optB88-vdW run on hcp Re in P63/mmc, at 5 GPa finished: electronic DOS in a window of about ±0.2 eV centered on the Fermi energy = 0.868 states/eV per atom, avg. Fermi velocity v_F = 5.606 10⁵ m/s
WC run on ordered Na0.5Li0.5S in P63/mmc, #194, biaxially strained by +3% in the (0001) plane finished: electron band mass = 0.41 mₑ
PBEsol run on aluminum sulfide in Cc, #9, at the lattice parameters of Ga2S3 finished: directionally averaged hole effective mass (harmonic mean) = 1.414 mₑ
GLLB-SC run on HfSnSiO6 in P2, #3, at 3 GPa finished: theoretical E_gap = 6.95 eV
PET-OMat-S+D3(BJ) (machine-learned potential) run on WSeTe in P-6m2, #187, biaxially strained by +2% in the (0001) plane finished: E_strained − E_unstrained = 10.43 meV per atom, mean in-plane normal stress in the tension-positive convention = 3.640 GPa
PBE run on niobium arsenide in I41md, #109, at the lattice parameters of NbP (remark: without LO-TO splitting) finished: ω_max(Γ) = 303 cm^-1; vs measured: NbAs (I41md): highest zone-centre phonon = 268 cm⁻¹ (at room temperature, by Raman spectroscopy, on a single crystal)
PET-MAD-S 1.6 (machine-learned potential) run on sodium barium lutetium selenide (Na3BaLuSe4) in P-43m, #215, under uniaxial strain of +0.5% in the [001] direction finished: volume per atom = 33.0 Å^3/atom
HSE06@PBE run on Rb2GeS3 in C2/m, #12, biaxially strained by +3% in the (001) plane finished: theoretical E_gap = 3.37 eV